spessartine garnet Mn3Al2Si3O12; rVV10; E_form: -2.5 eV/atom [experiment: formation enthalpy -5686.9 kJ/mol (spessartine, 298 K)]
pyrophanite (MnTiO3); revPBE+D3 (remark: D3 may have made this false; the highest polar mode's); Γ-point TO mode frequency: 638 cm⁻¹
spinel ZnFe2O4 (space group Fd-3m); r2SCAN+U; V/N: 11 Å3/atom [experiment: volume 10.74 Å³/atom (diffraction)]
Bi2MnTe4 (space group R-3m, No. 166); MS2; computed band gap: 0.6 eV [experiment: band gap 0.17 eV (single crystal, 30 K, infrared interband onset)]
Ca2CuO3 (space group Immm, No. 71); r2SCAN+U; bulk modulus B0: 125 GPa
half-Heusler LiCdP; BEEF-vdW; E_form: -0.5 eV/atom
fcc Al; PBEsol; sound velocity, longitudinal: 6.78 km/s; transverse speed of sound: 3.46 km/s; Debye temperature θD: 456 K [experiment: longitudinal speed of sound 6.42 km/s (approximate), transverse speed of sound 3.12 km/s (by resonant ultrasound spectroscopy, on an annealed polycrystal), Debye temperature 426 K (calorimetric)]
elpasolite Cs2AgInCl6, structure relaxed with r2SCAN+rVV10; r2SCAN with spin-orbit coupling; computed band gap: 1.5 eV